Simulation summary

| crystal | space group | case | functional | calculated band gap E_g [eV] | measured |
|---|---|---|---|---|---|
| YZrSbO6 | P-31m, #162 | - | HSE12 | 4.09 | - |
| In3Se2 | R-3m | - | DFT-PBEsol | 0.00 | - |
| CoAlGe | Imma, #74 | - | DFT-PBEsol | 0.00 | - |
| NbVI6 | P-31m, #162 | -1.5% uniaxial deformation along [11-20] | PBEsol+DMFT | 0.00 | - |
| Mg3HfTi2Pd6 | Cmmm, #65 | - | PBEsol+DMFT | 0.00 | - |
| yttrium pentaphosphide | P21/m, #11 | - | DFT-HSE06 | 0.71 | - |
| zinc-blende magnesium telluride | - | at 1.5 gigapascals | B3PW91 | 3.84 | MgTe (F-43m) at ambient pressure: band gap 3.5 eV (quoted in the Experimental column of Table 1) |
| Na2HgSiS3Se | Cm, #8 | - | M11 | 6.52 | - |